Formula, Space group, Case, Functional, Computed electronic band gap [eV], measured
ordered Ta0.25Nb0.75S2, "P3m1, No. 156", on the lattice of TaNb3Se8, DFT-PBE, 0.00, -
ferroelectric LiTaO3, "R3c, No. 161", -, DFT-PBEsol, 3.85, band gap 4.8 eV
rutile HfO2, "P42/mnm, No. 136", -, WC, 3.83, HfO2 (amorphous): band gap 5.7 eV (electron energy loss spectroscopy)
Ge1 N4 Si1 Zn2, "P21, No. 4", +3% biaxial strain in the (001) plane, HSE06@PBE, 3.65, -
Lu2 Pb1 Pd2, "P4/mbm, No. 127", -, DFT (LDA), 0.00, -
ordered SnS1.5Se0.5, "P3m1, No. 156", +0.5% biaxial strain in the (0001) plane, r2SCAN+D3(BJ), 0.95, -
Mg1 P2 Si1, "Pna21, No. 33", -, HSE06@PBE, 2.54, "Mg1 P2 Si1 (chalcopyrite, I-42d): band gap 2.34 eV (UV-vis-NIR transmittance)"
As3 B2 Ga1, "Imm2, No. 44", -0.5% biaxial strain in the (001) plane, PW91, 0.49, -
Br6 P1 Tl3, "Fm-3m, No. 225", at 1 GPa, GLLB-SC, 0.88, -
O4 Sc1 Ta1, "P-4m2, No. 115", at 10 GPa, B3LYP, 4.46, -
Hf1 O4 Sn1, "Cmmm, No. 65", on the lattice of HfGeO4, PBE0@PBE, 6.08, -
wurtzite AlSb, "P63mc, No. 186", +0.75% biaxial strain in the (0001) plane, GW (G₀W₀@PBE), 1.59, "unstrained AlSb (zincblende, F-43m): band gap 1.58 eV (300 K)"
stannite Cu2ZnSnSe4, -, +1.5% biaxial strain in the (001) plane, DFT-PBE, 0.00, "unstrained Cu2ZnSnSe4 (kesterite, I-4): band gap 1.0 eV (approximate value)"
Sr2FeBiO6, P4/mmm, on the lattice of Sr2FeNbO6, LAK, 0.00, -
TaS2, -, "sheet, +1.6% biaxial strain in its plane", BLYP, 0.00, -
Cu1 In1 O2, "P63/mmc, No. 194", on the lattice of CuGaO2, HSEsol, 2.35, -
Bi1 Br6 Cs2 Tl1, "Fm-3m, No. 225", "-2.25% biaxial strain in the (001) plane, other dimensions held", HSE06@PBE, 1.90, -
C2 Cr1 Ti1, "R-3m, No. 166", +1.5% biaxial strain in the (11-20) plane, DFT-PBEsol, 0.00, -
Al1 As1 In1 P1, "R3m, No. 160", -, DFT-PBEsol, 0.75, -
Cd1 Mg1 S1 Se1, "Pmm2, No. 25", -2% biaxial strain in the (001) plane, GW (G₀W₀@PBE), 2.77, -
Br1 Cd4 P1 Te2, "Pmm2, No. 25", +0.8% uniaxial strain along [100], HSE03, 0.87, -
Ge2 Ni1 Pt1, "Pmn21, No. 31", -, SCAN, 0.00, -
Bi1 Cl4 K1, -, 2D sheet, HSEsol, 3.58, -
ordered Ta1.5Nb1.5Si2, "Amm2, No. 38", -1.6% biaxial strain in the (001) plane, DFT-PBEsol, 0.00, -